crystal & space group & case & measured & theory & remark & result \\
\hline
BaTe2F10 & C2/c & - & - & an estimate of Ce³⁺'s light (PBEsol ΔSCF and a learned potential's force constants) & - & estimated Stokes shift of Ce³⁺ 0.57 eV; estimated width of each of Ce³⁺'s two emission bands at 300 K 297 meV \\
monoclinic CuMgInTe$_{3}$ (copper magnesium indium telluride) & Cm & - & - & HSE06 hybrid DFT & - & computed band gap 1.42 eV \\
spinel CdCr2O4 & Fd-3m & - & volume 11.34 Å³/atom (diffraction) & r2SCAN meta-GGA & - & volume 11.4 Å³/atom \\
Sc5S2 & C2/c & (20-1) surface & - & r2SCAN+rVV10 & - & surface energy 1.38 J/m2 \\
Hg2SnSiP4 & I-42m & - & - & HSE06 hybrid DFT & - & volume 23.1 Å³/atom \\
CsGdMgS3 & Cmcm & - & - & PBEsol, at the ground state's structure & - & estimated depth of Ce³⁺'s 5d level below the conduction band 0.48 eV \\
cubic ordered Mg$_{0.25}$Hg$_{0.75}$Te & P-43m & (1 0 0) surface & - & RPBE & relaxed again to a volume 10% larger than its try's & adsorption energy of H by RPBE 1.15 eV \\
ZnGa3ON3 & P1 & (010) surface & - & r2SCAN+rVV10 & - & surface energy 1.64 J/m2 \\
Sc5Zr3N8 & R-3m & interstitial F & - & DFT (PBEsol) & - & binding energy of one added F atom 0.45 eV; volume that one added F atom takes up 11.5 Å³; change of the cell's net moment with one F atom added 0.00 μB \\
monoclinic LaC$_{2}$IO$_{6}$ & C2/c & - & - & r2SCAN+rVV10 & - & shear modulus 25 GPa \\
tetragonal LaPd$_{4}$As$_{2}$ (lanthanum palladium arsenide) & P4$_{2}$/mnm & - & - & RPBE & - & adsorption energy of H by RPBE -0.22 eV \\
rhombohedral Sm-Co-Ga compound Sm$_{2}$Co$_{15}$Ga$_{2}$ & R-3m & (10-14) surface & - & r2SCAN meta-GGA & - & surface energy 2.02 J/m2 \\
monoclinic Cs$_{2}$Pb$_{2}$Te$_{3}$ (cesium lead telluride) & C2/c & - & - & r2SCAN+rVV10 & - & density 5.91 g/cm³; energy above competing phases 4 meV/atom; cohesive energy 3.02 eV/atom \\
tetragonal Ho-Rh-Sn compound HoRh$_{2}$Sn & I4/mmm & - & - & r2SCAN meta-GGA & - & volume 17.7 Å³/atom \\
NbAu & P4/nmm & (102) surface & - & r2SCAN meta-GGA & - & work function 4.35 eV \\
wurtzite ZnTe & - & - & ZnTe (F-43m): formation enthalpy -28.1 kcal/mol (298 K) & r2SCAN+rVV10 & - & energy of formation -0.53 eV/atom \\